hexagonal Bi2NiZr6 (P-62m, no. 189), (10-10)-oriented surface, no spin; r2SCAN meta-GGA; surface formation energy 1.38 J/m²
D019 Fe3Ga (P63/mmc, no. 194); DFT (PBEsol); bulk modulus K 168 GPa
orthorhombic Bi3PbPd12 (Pmm2, no. 25); r2SCAN meta-GGA; bulk modulus K 140 GPa
monoclinic PbSe4Tl2Zr (C2/c, no. 15); r²SCAN+rVV10; calculated band gap Eg 0.86 eV
cubic Ge7Sn (P-43m, no. 215), (221)-oriented surface; r²SCAN+rVV10; surface formation energy 1.25 J/m²
cubic F6K2Si (Fm-3m, no. 225); GW (G0W0@r²SCAN); calculated band gap Eg 13.15 eV [measured: optical gap = 9.6 eV (powder, 7.3 K, exciton peak in synchrotron VUV luminescence excitation spectrum)]
HfZrCu2Ga2 (P-6m2); r2SCAN meta-GGA; theoretical density 9.11 g/cc; energy above the lowest-energy combination of other phases -2 meV per atom; energy of cohesion 4.74 eV atom⁻¹; N(EF) 0.23 per eV per atom
monoclinic Ir5Mn (P2/m, no. 10), (001)-oriented surface; r2SCAN meta-GGA; E_vac − EF 5.32 eV
Sr2PO3N (Pnma); r2SCAN meta-GGA; heat of formation -2.65 eV atom⁻¹
α-O8P2Sr3; r2SCAN meta-GGA; bulk modulus K 96 GPa [measured: bulk modulus = 89.5 GPa (powder, room-temperature synchrotron XRD in multianvil press to 20 GPa)]
GeAs4Se4 (P-3m1); r²SCAN+rVV10; calculated band gap Eg 0.00 eV
orthorhombic Au2Pd3Tb (Cmmm, no. 65); r2SCAN meta-GGA (remark: 4f moments left out); total magnetic moment per atom 0.00 μ_B/atom
monoclinic Ag2CdS3SeSn (Cm, no. 8); r²SCAN+rVV10; calculated band gap Eg 0.48 eV
tetragonal Bi3NSr5 (I4/mcm, no. 140); r²SCAN+rVV10; V/N 33.4 Å3/atom
tetragonal AuCa2Ga7 (P4mm, no. 99), (112)-oriented surface; r2SCAN meta-GGA; surface formation energy 0.77 J/m²
triclinic Ba24Mo7O48Rh (P-1, no. 2); r2SCAN meta-GGA (remark: the magnetic order is undecided); maximum atomic magnetic moment μ_max 1.24 μB; magnetization 0.03 T; energy gain of the FM state over the most stable alternative spin configuration 0.0 meV per magnetic atom